* Cu4BP (P4/mmm): mBEEF calculated electronic band gap 0.0 eV
* Cu2Ga2SO3 (Cm), on the lattice of Cu2In2SO3: evGW0@PBEsol calculated electronic band gap 1.4 eV
* Al$_{3}$Ga$_{2}$O$_{8}$ (No. 12), under biaxial strain of +1% in the (010) plane: TASK calculated electronic band gap 0.0 eV
* GeHfRu$_{4}$Zn$_{2}$ (No. 123): rSCAN calculated electronic band gap 0.0 eV
* S$_{2}$Zr (No. 14): HSE06 calculated electronic band gap 1.5 eV; vs measured: S2Zr (P-3m1): band gap = 1.82 eV
* L12 Al$_{3}$Ti: r2SCAN+rVV10 calculated electronic band gap 0.0 eV; vs measured: Al3Ti (phase not stated): band gap = 0 eV (metallic, no gap)
* AlSiTe$_{3}$ (No. 162), at the lattice parameters of InSiTe$_{3}$: r2SCAN+rVV10 calculated electronic band gap 1.3 eV
* GeHfO$_{8}$Pb$_{2}$ (No. 35): DSH calculated electronic band gap 2.6 eV
* cubic AgBiBr$_{6}$Cs$_{2}$, under biaxial strain of +1.5% in the (001) plane: M11 calculated electronic band gap 6.7 eV; vs measured: AgBiBr6Cs2 (double perovskite, Fm-3m): band gap = 2.19 eV (earlier high-pressure experiment)
* B$_{3}$Ga$_{2}$P$_{5}$ (No. 44): LDA (remark: doubtful: the gap is so narrow that the bands may be crossed or inverted) calculated electronic band gap 0.1 eV
* Cd$_{3}$S$_{2}$Se$_{4}$Zn$_{3}$ (No. 156), +0.8% axial strain in the [1$\bar{1}$00] direction: M06-SX calculated electronic band gap 1.9 eV
* O$_{6}$SSrW (No. 143): HSE06 calculated electronic band gap 4.6 eV